Computed values

crystal & symmetry & case & measured & method & remark & result \\
\hline
cubic GaN (110) surface & Pm-3n & slab: large & - & the study of adsorption in HSE06 (starting from r²SCAN's structures) & - & adsorption energy of H by HSE06 -0.65 eV \\
tetragonal Hf$_{6}$Ga$_{3}$Ge$_{7}$Te$_{2}$ & I-4m2 & - & - & r²SCAN+rVV10 & - & mean surface energy of the equilibrium shape 0.72 J/m²; share of the equilibrium shape on its main form of face 69 %; flatness of the equilibrium shape 4.5; elongation of the equilibrium shape 1; sphericity of the equilibrium shape 0.65; formation energy of a 5 nm particle -0.450 eV per atom \\
triclinic NaLiSn$_{3}$O$_{7}$ & P-1 & interstitial H atom & - & the study of a defect in DD-RSH-CAM (with r²SCAN+rVV10's lattice and size correction) & - & interstitial hydrogen's donor level below the conduction-band bottom, by DD-RSH-CAM 0.29 eV; defect's deepest level by DD-RSH-CAM, from the nearer band edge 0.29 eV; formation energy of interstitial H⁺ at the valence-band top, from H2 gas, by DD-RSH-CAM -4.42 eV \\
orthorhombic Sr$_{9}$Mg$_{4}$Sb$_{9}$ & Pbam & - & - & r²SCAN & - & mean energy of a set of vacancies 1.49 eV \\
monoclinic NbMoO$_{4}$ (11-1) surface & P2/c & - & - & r²SCAN & - & surface energy 1.11 J/m² \\
monoclinic CaGeAs & P2$_{1}$/c & - & - & r²SCAN+rVV10 & - & bulk modulus 51 GPa \\
tetragonal ordered Cd$_{0.2}$Zn$_{0.8}$Se & I-4 & - & - & the study of doping limits (r²SCAN, against HSE06's band edges) & - & p-type doping limit above the valence-band top -0.39 eV; n-type doping limit below the conduction-band bottom -0.29 eV; higher doping limit -0.29 eV \\
rhombohedral Mg$_{2}$HfO$_{4}$ & R-3m & - & - & HSE & - & calculated band gap 5.63 eV \\
SrCaTeSe & R3m & - & - & r²SCAN+rVV10 & - & density 4.46 g/cm³; energy above competing phases 42 meV/atom; cohesive energy 4.49 eV/atom \\
monoclinic PbBiMn$_{2}$AlO$_{8}$ (201) surface & Cm & - & - & r²SCAN+U+rVV10 & - & surface energy 0.89 J/m² \\
Na2Ni3O7 & P-1 & - & - & GGA-PBEsol & - & bulk modulus 79 GPa \\
tetragonal Ba$_{3}$SrZr$_{4}$O$_{11}$Te & P4/nmm & - & - & r²SCAN & - & volume 16.5 Å³ per atom \\
tetragonal Ta$_{33}$Ni$_{7}$Si$_{8}$ & I422 & - & - & r²SCAN & - & shear modulus 116 GPa; Young's modulus 297 GPa \\
NaCd3O4 & Pm-3m & - & - & r²SCAN & the magnetic order is undecided & magnetic moment 0.08 μB per atom \\
orthorhombic AgF$_{2}$ & Cmc2$_{1}$ & - & - & r²SCAN & - & shear modulus 6 GPa; Young's modulus 17 GPa \\
monoclinic La$_{4}$GaTe$_{3}$ & P2/c & neutral Te vacancy & - & r²SCAN+rVV10 & - & change of the net moment by a vacancy 0.00 μB \\
CaTi2O5 & Pnma & - & - & r²SCAN & - & density 3.26 g/cm³; energy above competing phases 34 meV/atom; cohesive energy 6.58 eV/atom \\
monoclinic GdTi$_{4}$C$_{2}$O$_{4}$ & P2/c & - & - & r²SCAN & - & volume 11.5 Å³ per atom \\
monoclinic Cd$_{2}$BeTe$_{3}$ & P2$_{1}$/c & - & - & r²SCAN+rVV10 & - & shear modulus 16 GPa; Young's modulus 41 GPa \\
orthorhombic CsHf$_{4}$Ge$_{4}$Te$_{4}$ & Cmmm & - & - & r²SCAN+rVV10 & - & mean surface energy of the equilibrium shape 0.59 J/m²; share of the equilibrium shape on its main form of face 54 %; flatness of the equilibrium shape 3; elongation of the equilibrium shape 1.02; sphericity of the equilibrium shape 0.76; formation energy of a 5 nm particle -0.694 eV per atom \\
sulvanite Cu$_{3}$NbS$_{4}$ & P-43m & - & - & HSE & - & calculated band gap 2.61 eV \\
orthorhombic Li$_{2}$ZrO$_{3}$ & Fddd & O vacancy & - & the study of a defect (r²SCAN, against HSE06's band edges) & - & mid-gap formation energy of an O vacancy at the oxygen-poor limit -1.53 eV \\
ZrS2 & P63/mmc & - & ZrS2 (P-3m1): formation enthalpy = -135.3 kcal/mol, or -1.956 eV/atom (298 K) & r²SCAN+rVV10 & - & formation energy -1.59 eV per atom \\
trigonal ScAl$_{2}$Ge$_{2}$ (01-11) surface & P-3m1 & - & - & r²SCAN & - & surface energy 0.76 J/m² \\
monoclinic CoNb$_{11}$As$_{4}$Te$_{12}$ (001) surface & Pm & slab: large & - & the study of adsorption in BEEF-vdW (on RPBE's structures) & - & spread of the adsorption energy of N over BEEF-vdW's ensemble 0.19 eV \\
monoclinic GaCl$_{3}$ & P2$_{1}$/c & - & GaCl3 (C2/m): formation enthalpy = -525 kJ/mol (298 K, thermochemical tables) & optB86b-vdW & - & formation energy -1.26 eV per atom \\
BaGa2Te4 & I422 & - & - & HSE & - & calculated band gap 1.13 eV \\
Ca3Al2Te2O12 & P1 & (-111) surface & - & r²SCAN & may be polar & surface energy 1.54 J/m² \\
tetragonal AgHg$_{2}$GaSe$_{4}$ (001) surface & I-4 & - & - & r²SCAN & - & surface energy 0.36 J/m² \\
tetragonal Hf$_{2}$Sb (118) surface & I4/mmm & - & - & GGA-PBEsol & - & work function 3.96 eV \\
hexagonal ScFe$_{3}$Si$_{2}$ (10-11) surface & P6/mmm & - & - & r²SCAN & - & work function 4.39 eV \\
hexagonal Ba$_{8}$Au$_{9}$Bi$_{9}$ (10-11) surface & P6$_{3}$mc & - & - & r²SCAN & - & surface energy 0.51 J/m² \\